LiScRhSb in F-43m
functional: DFT (PBEsol)
computed energy gap: 0.95 eV

B2 TiCo in Pm-3m
functional: DFT-LDA
remark: doubtful
volume per atom: 12.2 Å³/atom

BiGaO2S in P4mm
functional: r2SCAN meta-GGA
volume per atom: 16.2 Å³/atom

Y4PtGa3 in Imm2
functional: BLYP
mean density of states in a window of roughly ±0.2 eV centred on EF: 0.748 states/eV per atom

Cu2MnSn in Fm-3m, collinear uudd ordering
functional: TM
maximum local spin moment: 3.576 μB
experiment: Cu2MnSn (Heusler, Fm-3m): ordered moment 4.1 μB (for Mn)

double perovskite Ba2NiMoO6
functional: r2SCAN+rVV10
maximum local spin moment: 1.701 μB
experiment: ordered moment 2.04 μB (for Ni, by neutron diffraction, on a powder)

MnIr2Al3 in P4/mmm
functional: vdW-DF-cx
remark: doubtful: it includes the strain energy of another functional's geometry
E_f: -0.72 eV per atom

CuTiNS in R-3m, external pressure of 4 GPa
functional: r2SCAN meta-GGA
volume per atom: 12.4 Å³/atom

Cd8S6TeSe in Pm
functional: DFT (PBEsol)
E_f: -0.57 eV per atom

KIn2GaI4 in P2/m
functional: r2SCAN meta-GGA
remark: doubtful
hole effective mass (harmonic mean over directions): 0.302 m0

IrCuAl2 in Cmme, external pressure of 3 GPa
functional: HSE06 hybrid DFT
computed energy gap: 0.00 eV

bismuth diselenide (BiSe2) in C2/m
functional: HSE06+D3
density ρ: 7.279 g/cm^3
average nearest-neighbour interatomic distance: 2.585 Å
a: 16.67 Å
unit-cell parameter b: 4.159 Å
c lattice constant: 12.19 Å
β (conventional cell): 127.6 deg

ditantalum silicide (Ta2Si) in I4/mcm, ε = +2.4% along [110], all other strain components zero
functional: rev-vdW-DF2
computed energy gap: 0.00 eV
experiment: unstrained Ta2Si (I4/mcm): band gap 0 eV (metallic, no gap)

V3Ag in Pm-3m
functional: WC
mean density of states in a window of roughly ±0.2 eV centred on EF: 1.686 states/eV per atom
average vF: 2.360 10⁵ m/s

Ni5GaP in P4/mmm
functional: r2SCAN meta-GGA
mean density of states in a window of roughly ±0.2 eV centred on EF: 0.168 states/eV per atom
Hill shear modulus: 99.85 GPa
VRH Young's modulus: 258.1 GPa
elastic modulus C11: 314.9 GPa
elastic modulus C12: 158.8 GPa
elastic modulus C13: 149.8 GPa

Cd2AlIn3Se8 in R-3m
functional: DFT (PBEsol)
lowest zone-center optical phonon frequency (negative if imaginary): 36.48 1/cm

GdSc2ZnN in P4/mmm
functional: HSE06 hybrid DFT
computed energy gap: 0.00 eV

KIn2TiCl6 in R3, [1-100] axis strained uniaxially by -1%
functional: DFT (PBEsol)
mean density of states in a window of roughly ±0.2 eV centred on EF: 0.695 states/eV per atom
spin polarization around the Fermi energy: 100 %
maximum local spin moment: 0.870 μB

Au2SO3 in P2_1/c
functional: SevenNet-0 (machine-learned potential)
remark: doubtful: it relaxed to a cell whose proportions differ from the given one's by over 8%
lowest zone-center optical phonon frequency (negative if imaginary): 27.28 1/cm

LuSc3O6 in R-3
functional: DFT (PBEsol)
remark: doubtful
hole effective mass (harmonic mean over directions): 1.220 m0

chalcopyrite lithium gallium selenide
functional: HSE06 hybrid DFT
E_f: -1.05 eV per atom

TaW7 in C2/m, +1.6% uniaxial strain along [100]
functional: DFT (PBEsol)
mean density of states in a window of roughly ±0.2 eV centred on EF: 0.395 states/eV per atom
elastic strain energy: 4.112 meV per atom
uniaxial normal stress (compression negative): 5.330 GPa

SrAuBi in P6_3/mmc
functional: PET-OMat-S (machine-learned potential)
volume per atom: 30.6 Å³/atom
experiment: volume 28.80 Å³/atom (diffraction)

CsRbPtC2 in P3m1
functional: r2SCAN+rVV10
computed Eg (direct): 1.336 eV